Compound  Space group  Case  Method  Remark  Result  observed
ZrSe2  P-3m1  -1.5% uniaxial strain along [11-20]  GFN1-xTB (tight binding)  doubtful: it relaxed to a cell whose proportions differ from the given one's by over 8%  atomic volume 24.3 Å³/atom  -
BeGeBi2  R3m  -  LDA  -  theoretical density 7.765 g/cm³; mean nearest-neighbor separation 2.550 Å; lattice parameter a 4.232 Å; unit cell dimension c 20.66 Å; mean Bi-site bond distance (CN = 4) 2.610 Å  -
SnS2  I-42d  -  PBEsol+D3  -  atomic volume 25.5 Å³/atom  -
Sb2Ni2Al2O9  Pbam  -  PBE+U  -  total magnetic moment per atom 0.22 μB/atom  -
MnFe6Pt  P4/mmm  -  r2SCAN+rVV10  doubtful: it includes the strain energy of another functional's geometry  ΔE_f -0.06 eV/atom  -
InSbTe3  -  freestanding sheet, constrained to the BiSbTe3 lattice  r²SCAN  -  vacuum work function 5.39 eV  -
Mn3Fe3Ga2  C2/m  (010) biaxial strain, ε_∥ = +2.4%, ε_⊥ = 0  PBEsol  -  near-Fermi-level density of states (DOS, window half-width ≈ 0.2 eV) 0.960 states/eV per atom; near-E_F spin polarization -1.88 %; maximum spin magnetic moment on a single atom 2.079 μ_B; mean in-plane stress (negative in compression) 8.156 GPa  -
Ge-I  -  -  WC  -  shear modulus (VRH average) 46.12 GPa; isotropic Young's modulus in the Voigt–Reuss–Hill (VRH) scheme 112.9 GPa; elastic constant C11 114.0 GPa; elastic constant C12 45.15 GPa; elastic constant C44 56.06 GPa; Hill-averaged Poisson ratio 0.224  shear modulus 55.7 GPa (isotropic average), Young's modulus 133 GPa (polycrystal, 298 K), C11 129 GPa (cubic, single crystal, 298 K), C12 48.26 GPa (diamond, single crystal, 298 K, adiabatic), C44 67.1 GPa (at room temperature, by ultrasonic waves, on a single crystal), Poisson's ratio 0.28
InGa3S4  P3m1  -  PET-MAD-S 1.6+D3(BJ) (machine-learned potential)  -  K_0 38 GPa  -
Ba4Ti3O10  Cmce  -  PBEsol  -  atomic volume 13.7 Å³/atom  -
ScTi3C4  Cmmm  +3% biaxial strain in the (010) plane, other dimensions held  PBEsol  -  computed E_g 0.00 eV  -
Cd2HgS3  P3m1  biaxially strained by +2% in the (0001) plane  PET-OMAD-S (machine-learned potential)  -  strain energy 5.798 meV per atom; mean in-plane stress (negative in compression) 1.877 GPa  -
cubic PrO2  -  P = 8 GPa  r²SCAN  -  computed E_g 0.00 eV  PrO2 (fluorite, Fm-3m) at ambient pressure: band gap 2.0 eV (powder, diffuse reflectance)
Sb2Se2Te  R3m  -  PET-MAD-S 1.6+D3(BJ) (machine-learned potential)  -  atomic volume 28.9 Å³/atom  volume 28.79 Å³/atom (diffraction)
KBiHf2O6  Pmm2  -3% uniaxial strain along [010]  PW91  -  computed E_g 3.43 eV  -
LuIn2Ga  P4/mmm  uniaxial strain ∥ [100]: +0.8%  r²SCAN  -  near-Fermi-level density of states (DOS, window half-width ≈ 0.2 eV) 0.379 states/eV per atom; average Fermi velocity 7.711 10⁵ m/s  -